Calculations on I at the Te position (site 3 of 5) in a sheet of In₂Ga₄Te₅Se (1-in-15 replacement) with DFT-HSE06 (remark: doubtful) yield an energy of substitution of 1.1 eV.
In the lab, bulk Sr2SnO4 (Cmce) shows an optical gap of 4.6 eV (roughly, at an unstated temperature, by optical absorption). Calculations on a (110)-oriented surface of strontium tin oxide (Sr₂SnO₄) in Cmce (film 5.2 angstroms in thickness) with HISS yield a calculated lowest direct bandgap of 4.351 eV.
Calculations on a neutral Al-on-Hf antisite (site 4 of 5) in Hf12ZrAl3 in P4/mmm (32-atom cell, from the pure elements) with DFT-r2SCAN yield a formation enthalpy of -0.6 eV.
With DFT-PBEsol, we obtain for intermetallic Sr₃Ca₄Zn in P4/mmm an electronic DOS in a window of about ±0.2 eV centered on the Fermi energy of 1.147 states/eV per atom, a Voigt–Reuss–Hill shear modulus of 9.32 GPa, a Hill-averaged Young's modulus of 23.77 GPa, an elastic stiffness coefficient c11 of 34.23 GPa, an elastic stiffness coefficient c12 of 5.95 GPa and an elastic stiffness coefficient c13 of 13.44 GPa.
With OFR2, we obtain for a (100)-oriented surface of lanthanum titanium oxide (LaTiO₃) in C2/m (film 13.1 angstroms in thickness) an electronic DOS in a window of about ±0.2 eV centered on the Fermi energy of 0.227 states/eV per atom.
With DFT (LDA), we obtain for the (100) surface of Ti2VSi2 in P4/mbm (12.9 Å film) (remark: doubtful: it includes the strain energy of another functional's geometry) a surface energy γ of 3.0 J m-2.
With DFT-r2SCAN, we obtain for S substituting for N (site 3 of 7) in Y2Sc3In2N7 in R3m (1 in 21) (remark: doubtful) an energy of substitution of 0.5 eV.
With DFT-HSE06, we obtain for F substituting for N in w-BN in P63mc (1 in 36) (remark: doubtful: it includes the strain energy of another functional's geometry) an energy of substitution of 7.4 eV.
Calculations on intermetallic TaRhCoZn in F4̄3m with DFT-r2SCAN yield an electronic DOS in a window of about ±0.2 eV centered on the Fermi energy of 0.363 states/eV per atom, an average v_F of 3.241 10⁵ m/s, a spin polarization around the Fermi energy of 92.25 % and a max. atomic spin moment m_s of 1.169 μ_B.
With HSE06+D3, we obtain for a two-dimensional crystal of ordered Hf₀.₄Zr₀.₆S₁.₄Se₀.₆ in Cm (2 monolayers) a calculated lowest direct bandgap of 1.587 eV.
With DFT-PBEsol, we obtain for a (110)-oriented surface of potassium manganese mercury chloride (K₂MnHgCl₆) in P1̄ (film 14.4 angstroms in thickness) (remark: not the ground state) an ionization potential of 6.0 eV.
With DFT-r2SCAN, we obtain for ordered Ta₀.₅Nb₀.₅Rh₃Co₃Al in Imm2 a formation energy per atom of -0.2 eV atom⁻¹.
Calculations on GaInSbAs in P1 with TASK yield a 50th-percentile optical transition energy of 4.016 eV.
With DFT-PBEsol, we obtain for a neutral Zr vacancy in zirconium niobium carbide (ZrNb₂C₃) in Immm (30-atom cell, μ_i = μ_i(pure element)) a formation enthalpy of 6.4 eV.
With DFT-PBEsol, we obtain for the (001) intermetallic CaLa₂Pd surface in Pnma (film 9.6 angstroms in thickness) an E_vac − E_F of 3.1 eV.
Calculations on the (110) intermetallic RuZn₄ surface in I4/m (film 17.7 angstroms in thickness) with DFT-PBEsol yield a surface energy γ of 1.2 J m-2.
With BEEF-vdW, we obtain for neutral O in an interstitial position in lanthanum thorium platinum silicide (LaThPt₄Si₄) in C2/m (calculated in a cell of 30 atoms) an electronic DOS in a window of about ±0.4 eV centered on the Fermi energy of 0.468 states/eV per atom.
With TPSS, we obtain for a (001)-oriented surface of cesium magnesium chloride (Cs₂MgCl₄) in I4/mmm (film 8.4 angstroms in thickness) a calculated band-gap energy of 4.9 eV.
Calculations on a neutral Mo-on-Te antisite in ordered W₀.₇₅Mo₀.₂₅Se₁.₅Te₀.₅ in Imm2 (calculated in a cell of 24 atoms) with TM yield a total spin moment m_s of the cell of 2.001 μ_B and a max. atomic spin moment m_s of 1.470 μ_B.
Calculations on a two-dimensional crystal of GeTe with sX-LDA yield a calculated maximum bandgap in the neighbourhood of the Fermi energy of 0.746 eV and a calculated HOMO-LUMO gap of 0.746 eV.
With LDA+U, we obtain for Nb at the Se position in Na₂H₄NiSe₂O₁₀ in P1̄ (1-in-4 replacement) a calculated maximum bandgap in the neighbourhood of the Fermi energy of 1.229 eV and a calculated HOMO-LUMO gap of 1.229 eV.
With PET-OMAD-S (machine-learned potential), we obtain for Ag at the Zn position in intermetallic CaMgZn₂Al₂ in P3̄m1 (1-in-12 replacement) an energy of substitution of -0.2 eV.
With HISS, we obtain for the (100) Fr₄OCl₂ surface in I4/mmm (film 5.8 angstroms in thickness) an ionization potential of 3.3 eV.
Calculations on a (010)-oriented surface of rubidium niobium sulfide (RbNbS₃) in Cmc2₁ (film 12.1 angstroms in thickness) with GAM yield an ionization potential of 4.6 eV.
With DFT-r2SCAN, we obtain for a neutral Ga-on-Rh antisite in intermetallic Rh₂Ga₅ in P1̄ (calculated in a cell of 28 atoms) a mean outward displacement of first-shell atoms from the defect site of 0.105 Å and a greatest distance moved by any host atom of 0.440 Å.
Calculations on Cd at the Mg position in ordered Mg₀.₅Zn₀.₅Ag in Fm3̄m (1-in-8 replacement) with r2SCAN+rVV10+SOC yield an electronic DOS in a window of about ±0.4 eV centered on the Fermi energy of 0.261 states/eV per atom.
With DFT-HSE06, we obtain for Bi at the Pd position in kotulskite (PdTe) in P6₃/mmc (12.5% Bi substitution) an electronic DOS in a window of about ±0.4 eV centered on the Fermi energy of 0.446 states/eV per atom.
Calculations on the (100) surface of SrRuPF in P4/nmm (14.0 Å film) with PET-MAD-S 1.6 (machine-learned potential) yield a surface energy γ of 1.3 J m-2.
Calculations on ordered Cd₀.₇₅Zn₀.₂₅S₀.₇₅Se₀.₂₅ in Cm with r2SCAN+D3(BJ) yield a conduction-band effective mass of 0.15 mₑ.
Calculations on a two-dimensional crystal of bismuth indium telluride (BiIn₃Te₆) in P2₁/m (1-layer) with DFT-r2SCAN (remark: doubtful: it includes the strain energy of another functional's geometry) yield a formation energy per atom of -0.3 eV atom⁻¹.
With DFT-r2SCAN, we obtain for the (100) Cu₂NiAsS₄ surface in I4̄2m (film 10.4 angstroms in thickness) a surface energy γ of 0.6 J m-2.
Calculations on ordered Mg₀.₂₅Zn₀.₇₅S₀.₇₅Se₀.₂₅ in P3m1 with DFT-PBEsol yield a cell volume per atom of 21 Å3/atom.